DFT results

ordered In0.5Ga0.5S [R3m], -3% (0001) biaxial strain
functional: PBE0
computed band gap E_g: 3.19 eV

NbVMo4 [Cmmm]
functional: DFT (PBEsol)
intrinsic resistivity at 300 K: 5.6 μΩ-cm

ZnReO3 [R-3], at the lattice parameters of ZnMnO3
functional: r2SCAN meta-GGA
lowest optical-branch frequency at the BZ center (negative for an imaginary mode): 94.18 1/cm

W4SeTe7 [Cm], +0.8% uniaxial strain along [001]
functional: r2SCAN+rVV10
cell volume per atom: 25.2 Å3/atom

NbTiSb [P4/nmm]
functional: PET-MAD-S 1.6 (machine-learned potential)
cell volume per atom: 18.8 Å3/atom

Y2HfAs3 [P-3m1]
functional: DFT (PBEsol)
remark: without LO-TO splitting
ω_max(Γ): 223 1/cm

MgGa2GeN4 [I-42m]
functional: DFT (PBEsol)
cell volume per atom: 11.5 Å3/atom

ZnHOF [R3m], initial space group R3m
functional: DFT (PBEsol)
cell volume per atom: 10.0 Å3/atom
lab value: ZnHOF (Pnma): volume 9.38 Å³/atom (diffraction)

Rb2HfCl2I4 [C2/m]
functional: r2SCAN meta-GGA
cell volume per atom: 38.6 Å3/atom

CeScSi [I4/mmm], -2% (001) biaxial strain
functional: SevenNet-0 (machine-learned potential)
cell volume per atom: 23.2 Å3/atom
lab value: unstrained CeScSi (I4/mmm): volume 24.26 Å³/atom (diffraction)

MnFeCo2Ni6 [Pm]
functional: HSE06 hybrid DFT
remark: doubtful: the cell isn't fully relaxed
formation energy: -0.07 eV per atom

CrB-type NiB, shear strain of +1.5% between the [010] and [100] directions
functional: DFT (PBEsol)
density of states within about 0.2 eV of the Fermi energy: 0.286 states/eV per atom
mean carrier speed at the Fermi energy: 4.540 10⁵ m/s
strain energy: 0.764 meV/atom
shear stress: 2.089 GPa

Cs2SeI4 [I4/mmm], -2.4% (001) biaxial strain
functional: r2SCAN meta-GGA
strain energy: 2.657 meV/atom
mean in-plane normal stress in the tension-positive convention: -0.363 GPa

K2HfTeO6 [Fm-3m], -2.4% axial strain in the [001] direction
functional: r2SCAN+D3(BJ)
computed band gap E_g: 3.45 eV

Sr2Bi2O7 [Imma], -0.5% (010) biaxial strain
functional: r2SCAN meta-GGA
computed direct band gap: 1.055 eV

Sr5CaAg4Hg2 [C2/m]
functional: r2SCAN meta-GGA
formation energy: -0.34 eV per atom